DFT results

[DFT-PBE] trigonal Ba3CdTa2O9 (barium cadmium tantalate) (space group P-3m1), Nb substituting for Ta (NbTa), 1 in 4: lattice parameter along the a axis = 5.950 Å, c lattice constant = 7.356 Å, average nearest-neighbor distance at the 6-coordinate dopant site = 2.024 Å, ΔV_atom/V_atom = -0.042 %
[DFT-PBE] orthorhombic In3AlP4 (space group Pmm2): lattice parameter along the a axis = 4.130 Å, unit cell dimension b = 8.271 Å, c lattice constant = 5.838 Å
[DFT-PBEsol] tetragonal SrLaGaO4 (strontium lanthanum gallate) (space group I4mm), Zn substituting for Ga (ZnGa), 1 in 5: lattice parameter along the a axis = 3.833 Å, c lattice constant = 12.57 Å, average nearest-neighbor distance at the 6-coordinate dopant site = 2.029 Å, ΔV_atom/V_atom = 0.285 %
[DFT-PBE] rocksalt strontium sulfide (space group Fm-3m): lattice parameter along the a axis = 6.060 Å; vs experiment: a = 6.02 Å (298 K)
[DFT (r2SCAN)] Ga2AlAs3 (space group Imm2): lattice parameter along the a axis = 4.014 Å, unit cell dimension b = 12.03 Å, c lattice constant = 5.666 Å, ρ_calc = 4.748 g/cm^3, avg. NN distance r_NN = 2.453 Å, minimum distance between any two atoms = 2.453 Å
[DFT (r2SCAN)] Ta2W3Ge2Si8 (space group Fmm2), Ga substituting for Ge, 25% Ga: lattice parameter along the a axis = 4.606 Å, unit cell dimension b = 23.01 Å, c lattice constant = 8.016 Å, average nearest-neighbor distance at the 10-coordinate dopant site = 2.673 Å, ΔV_atom/V_atom = 0.083 %
[DFT-PBE] rhombohedral ScAlN2 (space group R-3m): lattice parameter along the a axis = 3.057 Å, c lattice constant = 14.82 Å, ρ_calc = 4.149 g/cm^3, avg. NN distance r_NN = 2.128 Å, mean separation ⟨d⟩ between scandium and its 6 closest neighbors = 2.212 Å
[DFT-PBEsol] cubic Li2PdIn (space group F-43m): lattice parameter along the a axis = 6.305 Å, ρ_calc = 6.232 g/cm^3, avg. NN distance r_NN = 2.730 Å, minimum distance between any two atoms = 2.730 Å
[DFT (r2SCAN)] monoclinic ZnCd2Hg3S3Te3 (space group Cm): lattice parameter along the a axis = 7.569 Å, unit cell dimension b = 13.13 Å, c lattice constant = 7.511 Å, ρ_calc = 6.474 g/cm^3, avg. NN distance r_NN = 2.541 Å, β angle of the conventional unit cell = 109.6 degrees
[DFT (r2SCAN)] rhombohedral CaSnO3 (calcium stannate) (space group R-3): lattice parameter along the a axis = 5.516 Å, c lattice constant = 15.34 Å, ρ_calc = 5.099 g/cm^3, avg. NN distance r_NN = 2.107 Å, mean separation ⟨d⟩ between calcium and its 6 closest neighbors = 2.379 Å; vs experiment: a = 5.487, c = 15.287 Å (diffraction); CaSnO3 (perovskite type, Pnma): density 5.572 g/cm³ (X-ray cell volume)
[DFT-PBEsol] tetragonal sodium niobate (space group P4/mbm): lattice parameter along the a axis = 5.480 Å, c lattice constant = 3.956 Å, ρ_calc = 4.582 g/cm^3, avg. NN distance r_NN = 2.084 Å, mean separation ⟨d⟩ between sodium and its 8 closest neighbors = 2.623 Å; vs experiment: a = 5.564, c = 3.943 Å (phase II, tetragonal, 873 K); NaNbO3 (orthorhombic, Pbcm): density 4.55 g/cm³
[DFT (r2SCAN)] tetragonal In2AlSb3 (space group I-4m2), Pb substituting for Al (PbAl), 1 in 5: lattice parameter along the a axis = 4.589 Å, c lattice constant = 19.41 Å, average nearest-neighbor distance at the 4-coordinate dopant site = 2.997 Å, ΔV_atom/V_atom = 2.642 %